Measurements on WS2 (P63/mmc) find a formation enthalpy of -259.4 kJ/mol (thermochemical tables). Calculations on WS2 [P-3m1] with r2SCAN (remark: doubtful: it includes the strain energy of another functional's geometry) yield an energy of formation of -0.60 eV/atom.